Formula, Space group, Case, Theory, Remark, Result, expt.
HfSn3Te4S4, -, 2D sheet, optB88-vdW, -, work function 5.46 eV, -
AlInB2N4, "Cm, No. 8", -, DFT-LDA, -, me* 0.32 m_e, -
(001)-oriented HfTa2Si6 surface, "C222, No. 21", 19.9 Å film, PET-OMat-S (machine-learned potential), -, surface energy γ 1.89 J/m², -
ZrWN2, "P-6m2, No. 187", "tin incorporated on the zirconium sublattice, 25% Sn", r2SCAN meta-GGA, -, density of electronic states g(E) within roughly 0.4 eV on either side of the Fermi level 0.381 states/eV per atom, -
antifluorite Li2Se, Fm-3m, -, PBEsol+D3, -, ΔEf -1.33 eV atom⁻¹, formation enthalpy -442.3 kJ/mol (calorimetry)
2H-SnS2, P-3m1, "sheet, 3 layers", revTPSS, -, computed Eg 1.57 eV, SnS2 (P-3m1): band gap 2.27 eV (monolayer)
BeZn2SSe2, P3m1, "(11-20) surface, 5.7 Å film", r2SCAN meta-GGA, -, mean nearest-neighbour distance 2.240 Å; slab thickness between the outermost nuclei 4.354 Å; shortest nearest-neighbor distance 2.065 Å, -
InSb, -, "(110) film, about 9 Å thick, with As for the outermost Sb", r2SCAN meta-GGA, -, CBM depth below vacuum 4.02 eV, -
La2GaAlO6, "R-3, No. 148", -, HSE06 hybrid DFT, -, computed largest spacing between adjacent energy levels near the Fermi level 6.013 eV; computed gap between the highest occupied and lowest unoccupied levels 6.013 eV, -
(110)-oriented ordered Hf0.5Zr0.5N surface, "P4/mmm, No. 123", 9.0 Å film, DFT-LDA, -, computed Eg 0.00 eV, -
Y3AlIn2N6, P3m1, -, SevenNet-0 (machine-learned potential), -, bulk modulus B 115 GPa, -
Si5GeN8, Pm, "neutral Si vacancy (site 1 of 5), 28-atom cell", DFT (PBE), "doubtful: the moment doesn't fit the electron count, so bands are partly filled on this k-mesh", total spin magnetic moment of the cell 3.852 μB; largest on-site spin moment 0.670 μB, -
ordered SbCl1.5I1.5, "P31m, No. 157", "2D sheet, 1 layer", PBE+D3(BJ), doubtful, CBM depth below vacuum 4.51 eV, -
MnP-type palladium monosilicide, "Pnma, No. 62", -, DFT-LDA, -, density of electronic states g(E) within roughly 0.2 eV on either side of the Fermi level 0.272 states/eV per atom, -
sodium tungstate, "Fd-3m, No. 227", -, r2SCAN meta-GGA, -, atomic volume 13.4 Å3/atom, "volume 13.59 Å³/atom (298 K, diffraction)"
(11-20)-oriented AgCuClBr surface, "P3m1, No. 156", 7.9 Å film, DFT-LDA, doubtful: it includes the strain energy of another functional's geometry, surface energy γ 0.13 J/m², -